Calculated properties

| Crystal | Space group | Case | Functional | Result | observed |
|---|---|---|---|---|---|
| monoclinic WMo<sub>4</sub>S<sub>10</sub> | Cm | biaxially strained by +2% in the (100) plane | PBE+D3(BJ) | a 14.91 Å; unit cell dimension b 3.216 Å; c lattice constant 11.12 Å; theoretical density 5.540 g/cc; nearest-neighbor distance averaged over all atoms 2.399 Å; shortest Mo nearest-neighbour distance 2.394 Å | - |
| orthorhombic Hf<sub>2</sub>ZrNbO<sub>8</sub> | Pmm2 | biaxially strained by +1% in the (001) plane | PBE | a 3.627 Å; unit cell dimension b 3.627 Å; c lattice constant 10.36 Å; theoretical density 8.153 g/cc; nearest-neighbor distance averaged over all atoms 2.071 Å; shortest O nearest-neighbour distance 2.054 Å | - |
| orthorhombic Tl<sub>2</sub>Ga<sub>2</sub>SeTe<sub>3</sub> | Pmm2 | under an applied pressure of 4.5 GPa | r²SCAN | a 3.908 Å; unit cell dimension b 6.100 Å; c lattice constant 8.738 Å; theoretical density 8.051 g/cc; nearest-neighbor distance averaged over all atoms 2.784 Å; ⟨d⟩ from the Tl site to its 6 NNs 3.179 Å | - |
| Ga3Al3P5As | Pmm2 | -0.5% uniaxial strain along [100] | PBE | a 3.904 Å; unit cell dimension b 11.77 Å; c lattice constant 5.544 Å; theoretical density 3.387 g/cc; nearest-neighbor distance averaged over all atoms 2.388 Å; shortest Al nearest-neighbour distance 2.375 Å | - |
| orthorhombic MgCu<sub>2</sub>SiSe<sub>4</sub> | Pmn2<sub>1</sub> | - | r²SCAN | a 7.949 Å; unit cell dimension b 6.783 Å; c lattice constant 6.513 Å; theoretical density 4.685 g/cc; nearest-neighbor distance averaged over all atoms 2.356 Å; shortest Mg nearest-neighbour distance 2.555 Å | a = 7.953, b = 6.797, c = 6.507 Å (single crystal, 293 K, single-crystal X-ray diffraction, on the paper's own axes), density 4.676 g/cm³ (orthorhombic, single crystal, calculated from X-ray cell) |
| K2TaNbO6 | R3m | -4.5% biaxial strain in the (11-20) plane | r²SCAN | a 5.523 Å; c lattice constant 13.27 Å; theoretical density 6.134 g/cc; nearest-neighbor distance averaged over all atoms 2.047 Å; shortest K nearest-neighbour distance 2.594 Å; longest center-to-vertex distance in the K coordination polyhedron 2.929 Å | - |
| C15b MgCu<sub>4</sub>Sn | - | under an applied pressure of 8 GPa | PBE | a 6.936 Å; theoretical density 7.906 g/cc; nearest-neighbor distance averaged over all atoms 2.587 Å; shortest Sn nearest-neighbour distance 2.877 Å; longest center-to-vertex distance in the Sn coordination polyhedron 3.003 Å; volume strain ε<sub>V</sub> -6.581 % | MgCu4Sn (F-43m) at ambient pressure: a = 7.042 Å |
| orthorhombic Ba2SiO4 | Pnma | - | PBEsol | a 7.458 Å; unit cell dimension b 5.751 Å; c lattice constant 10.20 Å; theoretical density 5.570 g/cc; nearest-neighbor distance averaged over all atoms 1.924 Å | a = 7.513, b = 5.772, c = 10.225 Å (diffraction, on the paper's own axes), density 5.4 g/cm³ |
| orthorhombic ZrWSi<sub>2</sub> | Pmmm | under an applied pressure of 3 GPa | r²SCAN | a 3.513 Å; unit cell dimension b 3.888 Å; c lattice constant 4.608 Å; theoretical density 8.739 g/cc; nearest-neighbor distance averaged over all atoms 2.620 Å; shortest Si nearest-neighbour distance 2.620 Å | - |
| tetragonal SrNi<sub>3</sub>As | P4/nmm | - | PBE | a 5.781 Å; c lattice constant 4.974 Å | - |
| hexagonal ZrReS<sub>2</sub>Te<sub>2</sub> | P-6m2 | under an applied pressure of 1 GPa | r²SCAN+D3(BJ) | a 3.384 Å; c lattice constant 13.47 Å; theoretical density 7.415 g/cc; nearest-neighbor distance averaged over all atoms 2.663 Å; shortest S nearest-neighbour distance 2.409 Å; longest center-to-vertex distance in the S coordination polyhedron 2.409 Å | - |
| orthorhombic TaWN<sub>2</sub> | Pmm2 | biaxially strained by +0.75% in the (001) plane | r²SCAN | a 2.902 Å; unit cell dimension b 8.765 Å; c lattice constant 4.990 Å; theoretical density 15.41 g/cc; nearest-neighbor distance averaged over all atoms 2.207 Å; shortest W nearest-neighbour distance 2.201 Å | - |
| tetragonal NaLaRu<sub>2</sub>O<sub>6</sub> | I-42m | biaxially strained by +1.6% in the (001) plane | PBE | a 5.560 Å; c lattice constant 7.890 Å; theoretical density 6.264 g/cc; nearest-neighbor distance averaged over all atoms 2.093 Å; shortest O nearest-neighbour distance 1.972 Å; longest center-to-vertex distance in the O coordination polyhedron 2.015 Å | - |
| orthorhombic Ba<sub>2</sub>SrTi<sub>3</sub>O<sub>9</sub> | Cmmm | - | PBEsol | a 5.591 Å; unit cell dimension b 16.75 Å; c lattice constant 3.950 Å; theoretical density 5.835 g/cc; nearest-neighbor distance averaged over all atoms 2.131 Å; shortest Ti nearest-neighbour distance 1.961 Å | - |
| monoclinic Hf<sub>2</sub>TiVO<sub>8</sub> | P2 | +2.4% [010] uniaxial strain | PBEsol | a 5.378 Å; unit cell dimension b 5.594 Å; c lattice constant 5.625 Å; theoretical density 6.506 g/cc; nearest-neighbor distance averaged over all atoms 1.942 Å; shortest Hf nearest-neighbour distance 2.039 Å | - |
| trigonal SnSi<sub>5</sub> | P3m1 | biaxially strained by -0.5% in the (0001) plane | PBE | a 3.982 Å; c lattice constant 9.868 Å; theoretical density 3.175 g/cc; nearest-neighbor distance averaged over all atoms 2.398 Å; shortest Sn nearest-neighbour distance 2.521 Å; longest center-to-vertex distance in the Sn coordination polyhedron 2.617 Å | - |
| trigonal InGa<sub>5</sub>As<sub>5</sub>Sb | P3m1 | - | r²SCAN | a 4.102 Å; c lattice constant 20.37 Å; theoretical density 5.369 g/cc; nearest-neighbor distance averaged over all atoms 2.488 Å; shortest In nearest-neighbour distance 2.577 Å; longest center-to-vertex distance in the In coordination polyhedron 2.647 Å | - |
| monoclinic Sc<sub>5</sub>AlIn<sub>2</sub>N<sub>8</sub> | P2 | - | PBEsol | a 5.491 Å; unit cell dimension b 6.305 Å; c lattice constant 5.493 Å; theoretical density 5.495 g/cc; nearest-neighbor distance averaged over all atoms 2.177 Å; lattice parameter β (conventional cell) 109.4 degrees | - |
| hexagonal Al<sub>2</sub>SeS | P-6m2 | biaxially strained by +2.4% in the (0001) plane | PBE+D3(BJ) | a 3.724 Å; c lattice constant 15.82 Å; theoretical density 2.885 g/cc; nearest-neighbor distance averaged over all atoms 2.407 Å; shortest Al nearest-neighbour distance 2.363 Å; longest center-to-vertex distance in the Al coordination polyhedron 2.566 Å | - |
| monoclinic ScAlN<sub>2</sub> | Cm | biaxially strained by -0.5% in the (010) plane | r²SCAN | a 17.45 Å; unit cell dimension b 3.330 Å; c lattice constant 5.034 Å; theoretical density 3.406 g/cc; nearest-neighbor distance averaged over all atoms 1.931 Å; shortest Al nearest-neighbour distance 1.850 Å | - |
| ZnGeSi2N4 | I-4 | -3% uniaxial strain along [001] | PBEsol | a 4.744 Å; c lattice constant 7.888 Å; theoretical density 4.680 g/cc; nearest-neighbor distance averaged over all atoms 1.855 Å; shortest Ge nearest-neighbour distance 2.262 Å; longest center-to-vertex distance in the Ge coordination polyhedron 2.262 Å | - |
| rhombohedral InGa<sub>2</sub>AlO<sub>6</sub> | R3 | biaxially strained by -0.5% in the (0001) plane | PBE | a 5.118 Å; c lattice constant 13.70 Å; theoretical density 6.048 g/cc; nearest-neighbor distance averaged over all atoms 1.948 Å; shortest In nearest-neighbour distance 2.097 Å; longest center-to-vertex distance in the In coordination polyhedron 2.288 Å | - |
| hexagonal BeAl | P-6m2 | - | LDA | a 2.688 Å; c lattice constant 3.923 Å; theoretical density 2.434 g/cc; nearest-neighbor distance averaged over all atoms 2.501 Å; shortest Be nearest-neighbour distance 2.501 Å; longest center-to-vertex distance in the Be coordination polyhedron 2.688 Å | - |
| monoclinic Mo<sub>3</sub>Ru<sub>3</sub>P<sub>2</sub> | Pm | under an applied pressure of 2 GPa | PBEsol | a 5.040 Å; unit cell dimension b 2.954 Å; c lattice constant 7.484 Å; theoretical density 9.734 g/cc; nearest-neighbor distance averaged over all atoms 2.420 Å; shortest Ru nearest-neighbour distance 2.300 Å | - |
| orthorhombic Mo<sub>2</sub>S<sub>3</sub>Te | Imm2 | under an applied pressure of 4 GPa | PBE+D3(BJ) | a 3.190 Å; unit cell dimension b 24.61 Å; c lattice constant 5.486 Å; theoretical density 6.412 g/cc; nearest-neighbor distance averaged over all atoms 2.436 Å; shortest Te nearest-neighbour distance 2.668 Å | - |
| Y2InGaO6 | R3 | at 16 GPa | r²SCAN | a 5.421 Å; c lattice constant 13.91 Å; theoretical density 6.451 g/cc; nearest-neighbor distance averaged over all atoms 2.019 Å; shortest O nearest-neighbour distance 1.948 Å; longest center-to-vertex distance in the O coordination polyhedron 2.359 Å | - |
| BaSrW2O8 | I-4 | +0.75% biaxial strain in the (001) plane | PBEsol | a 5.563 Å; c lattice constant 12.11 Å; theoretical density 6.387 g/cc; nearest-neighbor distance averaged over all atoms 1.936 Å; shortest O nearest-neighbour distance 1.794 Å; longest center-to-vertex distance in the O coordination polyhedron 1.797 Å | - |
| trigonal CdZnO<sub>2</sub> | P3m1 | - | PBEsol | a 3.373 Å; c lattice constant 5.630 Å; theoretical density 6.279 g/cc; nearest-neighbor distance averaged over all atoms 2.015 Å | - |
| monoclinic Hf<sub>2</sub>Ti<sub>3</sub>CN<sub>4</sub> | C2/m | biaxially strained by +1% in the (100) plane | LDA | a 9.678 Å; unit cell dimension b 4.365 Å; c lattice constant 6.901 Å; theoretical density 9.165 g/cc; nearest-neighbor distance averaged over all atoms 2.137 Å; shortest N nearest-neighbour distance 2.099 Å | - |
| PrCo9Si4 | I4/mcm, tetragonal | - | PBE | a 7.745 Å; c lattice constant 11.48 Å | a = 7.789, c = 11.513 Å (tetragonal derivative of NaZn13 type, x-ray diffraction) |
| perovskite BaZrS<sub>3</sub> | Pnma | - | r²SCAN | a 8.798 Å; unit cell dimension b 3.900 Å; c lattice constant 14.44 Å; theoretical density 4.352 g/cc; nearest-neighbor distance averaged over all atoms 2.658 Å; shortest Ba nearest-neighbour distance 3.191 Å | a = 7.064, b = 9.984, c = 7.022 Å (powder X-ray diffraction, on the paper's own axes) |
| trigonal Ni<sub>2</sub>CuSn | P3m1 | biaxially strained by -3% in the (0001) plane | PBE | a 4.112 Å; c lattice constant 10.67 Å; theoretical density 9.550 g/cc; nearest-neighbor distance averaged over all atoms 2.513 Å; shortest Sn nearest-neighbour distance 2.501 Å; longest center-to-vertex distance in the Sn coordination polyhedron 3.037 Å | - |